B2 YAg by r²SCAN → average volume per atom 23.8 Å³/atom [lab value: volume = 23.70 Å³/atom (diffraction)]
monoclinic C$_3$H$_8$NNaO$_6$S [P2$_1$/c, #14] by r2SCAN+rVV10 → energy separation between the two highest valence bands 0.00 eV
La5Pd2Ge2 [Cmce] by r²SCAN → ħω_p 1.96 eV, v$_F$,rms 2.12 ×10⁵ m/s, ρλ 29.6 ×10⁻¹⁶ Ω m², smallest principal plasma frequency 1.68 eV, largest principal value of ω$_p$ 2.20 eV, resistivity scaling figure of merit ρλ for the best axis 24.6 ×10⁻¹⁶ Ω m²
rhombohedral Sr$_2$NiIrZn$_6$ [R$\bar{3}$m, #166] by r²SCAN → mean Bader atomic volume of strontium 20.4 Å³, mean Bader atomic volume of nickel 16.6 Å³, mean Bader atomic volume of iridium 28.2 Å³, mean Bader atomic volume of zinc 19.4 Å³
orthorhombic lutetium(III) telluride [Fddd, #70] by r2SCAN+rVV10 → C$_{44}$ 22.9 GPa, C$_{55}$ 31.5 GPa, C$_{66}$ 23.5 GPa
tetragonal SrPdCuSn$_2$ [I$\bar{4}$m2, #119] by r²SCAN → interband contribution to ε$_2$ at 0.5 eV 42, interband contribution to ε$_2$ at 0.75 eV 15, interband contribution to ε$_2$ at 1 eV 13, interband contribution to ε$_2$ at 1.25 eV 11, interband contribution to ε$_2$ at 1.5 eV 10, interband contribution to ε$_2$ at 2 eV 6.8
orthorhombic Rh$_6$CuGa$_5$ [Cmmm, #65] by r²SCAN → rhodium 4d occupation number per atom 8.4, normalized first moment of the occupied Rh 4d projected density of states about E$_F$ -2.79 eV, copper 3d occupation number per atom 9.7, normalized first moment of the occupied Cu 3d projected density of states about E$_F$ -2.41 eV, gallium 4s occupation number per atom 1.0, normalized first moment of the occupied Ga 4s projected density of states about E$_F$ -7.85 eV
Cs2PuBr4Cl2 [C2/m] by r2SCAN+rVV10 → shortest Pu–Cl distance 2.59 Å, shortest Pu–Br distance 2.75 Å, shortest Cs–Br distance 3.74 Å
HfTi2Te6 [P-31m] by r2SCAN+rVV10 → electronic density of states N(E$_F$) with SO coupling 0.39 per eV per atom
orthorhombic V$_5$Mn$_6$Al [Immm, #71] by r²SCAN → density of states at the Fermi level 0.45 per eV per atom
monoclinic Ba$_2$VOF$_6$ [Cc, #9] by r2SCAN+U → m$_e$* (DOS) 7.9 mₑ, effective conduction band density of states (300 K) 5.5e+20 per cm³, E(next same-spin CB) − E(lowest CB) 0.00 eV, energy separation to the opposite-spin conduction band minimum 0.79 eV, density of states effective mass of holes 19 mₑ, effective density of states for holes at room temperature 2.1e+21 per cm³
tetragonal Nb$_2$V$_2$GeSi [P4mm, #99] by r²SCAN → niobium 4d occupation number per atom 4.4, normalized first moment of the occupied Nb 4d projected density of states about E$_F$ -2.62 eV, vanadium 3d occupation number per atom 4.0, normalized first moment of the occupied V 3d projected density of states about E$_F$ -1.98 eV, germanium 4s occupation number per atom 1.3, normalized first moment of the occupied Ge 4s projected density of states about E$_F$ -9.87 eV
K2AgBr3 [Pnma] by r2SCAN+rVV10 → calculated band-gap energy 3.17 eV
monoclinic Li$_2$CuNiF$_6$ [P2$_1$/c, #14] by HSE06 → calculated band-gap energy 4.54 eV
tetragonal VWSn [I4/mmm, #139] by r²SCAN → bulk modulus B 152 GPa
monoclinic AgPdF$_6$ [Cc, #9] by HSE06 → magnitude of the largest Ag magnetic moment within atomic spheres 0.64 μB